Simulation summary

| Compound | Space group | System | expt. | Method | Remark | Result |
|---|---|---|---|---|---|---|
| Cd$_2$Ge$_2$AsP$_2$Sb | C2 | - | - | optB86b-vdW | doubtful: it includes the strain energy of another functional's geometry | formation energy from the elements 0.00 eV atom⁻¹ |
| In$_2$GaN$_3$ | P$\bar{3}$m1 | -1.5% uniaxial strain along [0001] | - | QSGW | - | calculated E$_g$ (direct) 1.917 eV |
| HfZrPtSe6 | Cm | - | - | GW (G0W0@HSE06) | - | calculated E$_g$ (direct) 1.461 eV |
| Ta$_2$Al$_3$Si | Fmmm | - | - | OFR2 | - | electronic density of states near the Fermi level (within about 0.2 eV) 0.304 states/eV per atom |
| C15 TiCo$_2$ | - | - | - | SG4 | - | electronic density of states near the Fermi level (within about 0.2 eV) 1.389 states/eV per atom |
| V$_2$W | I4/mmm | - | - | WC | - | electronic density of states near the Fermi level (within about 0.2 eV) 1.174 states/eV per atom; average Fermi velocity 4.189 10⁵ m/s |
| Zn6S2Te3Se | P1 | - | - | optB86b-vdW | - | hole effective mass (harmonic mean over directions) 0.252 m_e |
| anti-CdI2-type Ti$_2$O | - | - | - | RPA@r2SCAN | - | formation energy from the elements -1.93 eV atom⁻¹ |
| BeZn4Se5 | I-4 | - | - | MS2 | doubtful: it includes the strain energy of another functional's geometry | formation energy from the elements -0.70 eV atom⁻¹ |
| Cu2ZnSiSSe3 | Cm | +1.6% biaxial strain in the (001) plane, other dimensions held | - | HSE06 | - | mean nearest-neighbour (NN) spacing 2.294 Å; shortest Se nearest-neighbour distance 2.308 Å; distance from Se to its farthest first-shell neighbor 2.536 Å |
| Ga$_3$AlN$_3$As | Pm | +1.2% biaxial strain in the (001) plane | - | r²SCAN | - | lowest zone-centre optic mode frequency (negative when imaginary) 72.06 cm^-1 |
| LaPd$_2$Ga | R$\bar{3}$m | on the lattice of LaPd2Sn | - | PBEsol | - | ρλ perpendicular to the c-axis 9.975 10⁻¹⁶ Ω m²; ρ$_{0λ}$ along c 25.76 10⁻¹⁶ Ω m² |
| cubic InN | - | -4.5% biaxial strain in the (110) plane, other dimensions held | InN (F-43m): highest zone-centre phonon 457 cm⁻¹ (film, Raman scattering) | PBEsol | without LO-TO splitting | maximum zone-center phonon frequency (no LO-TO splitting) 536 cm^-1 |
| VReP$_2$ | P$\bar{3}$m1 | - | - | PBEsol | - | electronic density of states near the Fermi level (within about 0.2 eV) 0.519 states/eV per atom; average Fermi velocity 4.289 10⁵ m/s; arithmetic mean of the Voigt and Reuss shear moduli 144.7 GPa; modulus of elasticity (Hill average) 358.8 GPa; second-order elastic constant C$_{11}$ 333.2 GPa; second-order elastic constant C$_{12}$ 133.8 GPa |
| NaLi$_2$Sb | R3m | - | - | PBEsol | doubtful | hole effective mass (harmonic mean over directions) 0.268 m_e |
| K$_2$Ca$_2$SbBi | P4mm | - | - | SevenNet-0 (machine-learned potential) | without LO-TO splitting | maximum zone-center phonon frequency (no LO-TO splitting) 164 cm^-1 |